alpha-Ga₂O₃ by r2SCAN+D3(BJ) -> calculated minimum direct energy gap 3.672 eV; vs measured: smallest direct gap = 5.3 eV (α (corundum))
Cr₃RhS₆ in R-3 by HSE12s -> largest atomic spin magnetic moment 2.999 μB
HfTiZr6Pd4 in I4mm by LAK (remark: doubtful: it includes the strain energy of another functional's geometry) -> heat of formation -0.39 eV per atom
Pt2PdZn4 in I4/mmm, neutral Pd vacancy, 28-atom cell, from the pure elements by PBEsol -> formation enthalpy 0.91 eV
Bi₃La (100) surface in I4/mmm, 7.1 Å film by r²SCAN -> average nearest-neighbor distance 3.347 angstrom, extent of the slab's atomic coordinates along the surface normal 5.313 angstrom, shortest interatomic distance d_min 3.175 angstrom
InCuBrI₃ in P1, substitutional gallium on the indium site (Ga_{In}), 1 in 5 by HSE06 (remark: doubtful: it includes the strain energy of another functional's geometry) -> substitutional energy 0.02 eV
Pt₆ScY₅ in C2/m, neutral yttrium-site vacancy (V_{Y}) (next to 8 Pt, 2 Sc and 4 Y), 24-atom cell by r2SCAN+SOC -> N(E) within ~0.4 eV of EF 0.559 states/eV per atom
InZn₂Au₂ in I4/mmm, neutral zinc on the indium site (Zn_{In}), 25-atom cell, from the pure elements by PET-OMAD-S (machine-learned potential) -> formation enthalpy 0.27 eV
In₆Y₂La (10-10) surface in P6/mmm, 7.4 Å film by MS-PBEl -> work function φ 4.04 eV
alpha-V₂O₅ by SOGGA (remark: doubtful: it includes the strain energy of another functional's geometry) -> heat of formation -2.28 eV per atom; vs measured: formation enthalpy = -1551 kJ/mol, or -2.296 eV/atom (powder, 298 K, standard enthalpy quoted from the CRC Handbook)
RuRh4Pt4, (100) film, about 8 Å thick (on the ordered crystal's own axes), with Pd for the outermost Pt by PBEsol -> work function φ 4.73 eV
Ga₃PdPt₄Sr₂ in P-4m2 by r2SCAN+SOC -> N(E) within ~0.4 eV of EF 0.403 states/eV per atom
Pb₂GaLiO₆ in P-31m by MACE-MPA-0 (machine-learned potential) (remark: without LO-TO splitting) -> highest-frequency Γ mode without LO–TO splitting 587 cm⁻¹
Ga₂Pt₂Ca in P4/nmm by HISS+SOC -> N(E) within ~0.2 eV of EF 0.326 states/eV per atom
CoPtNi2 in P4mm, (110) surface, 7.4 Å film by optB88-vdW -> work function φ 5.07 eV
Sn₈PtNi₇ in P-3m1 by PBEsol -> N(E) within ~0.4 eV of EF 0.458 states/eV per atom, highest Gamma-point phonon wavenumber of the calculated cell 269.4 cm⁻¹, mixing enthalpy with respect to P63/mmc PtSn and P63/mmc NiSn 0.989 meV atom⁻¹
Au₄Pd₄Cr in I4/mmm by PBEsol (remark: not the ground state) -> a 8.448 angstrom, c 3.904 angstrom
Sc₂Se₂Te in Immm by MACE-MPA-0 (machine-learned potential) -> Hill-averaged shear modulus GH 27.83 GPa, Hill-averaged Young's modulus 66.29 GPa, Poisson's ratio νH in the Hill approximation 0.191, longitudinal wave velocity of the polycrystalline aggregate 3.991 km s⁻¹, polycrystalline transverse sound velocity 2.467 km s⁻¹, Debye temperature from elastic constants 269.1 K
Rh₂HfLa (110) surface in P4/mmm, 9.2 Å film by HSEsol -> calculated energy gap 0.00 eV
Pd₂Pt₂Sr₂P₃ (100) surface in I-4m2, 6.3 Å film by HSE06 -> work function φ 4.03 eV
ReCsCl₆, (11-20) film, about 14 Å thick (on the ordered crystal's own axes) by PBEsol -> total magnetic moment per atom 0.25 μB per atom
Pd2In3 in P-3m1, Sn substituting for Pd, 1 in 12 by r²SCAN (remark: doubtful) -> substitutional energy 2.29 eV
Cu₂Ge₃O₈ (100) surface in C2/m, 4.8 Å film by HSE06 (remark: not the ground state) -> electron affinity χ 4.67 eV
FeCa₆N₅ in P6₃/mcm, neutral iron on the calcium site (Fe_{Ca}), 24-atom cell by r²SCAN -> avg. 1NN radial relaxation around the defect (+ outward, − inward) 0.036 angstrom, largest host-atom relaxation distance 0.414 angstrom